Task: estimate the PBEsol result for AlSb (space group F-43m) (+1.5% uniaxial strain along [110]).
Answer: VRH shear modulus G 29.09 GPa, polycrystalline Young's modulus (Hill) 73.63 GPa, elastic strain energy 1.501 meV/atom, uniaxial stress σ (positive in tension) 1.135 GPa and Poisson's ratio from the Hill-averaged bulk and shear moduli 0.266
When unstrained AlSb (F-43m) is measured, the shear modulus is 31.9 GPa and the Poisson's ratio is 0.268 (isotropic average of measured elastic constants). When unstrained AlSb (zincblende, F-43m) is measured, the Young's modulus is 79.4 GPa (isotropic polycrystal average).

Task: estimate the PET-OMAD-S (machine-learned potential) result for wurtzite AlP (space group P63mc).
Answer: VRH shear modulus G 40.24 GPa, polycrystalline Young's modulus (Hill) 103.8 GPa, stiffness matrix element C11 140.9 GPa, stiffness matrix element C12 60.21 GPa, stiffness matrix element C13 44.19 GPa and stiffness matrix element C33 161.5 GPa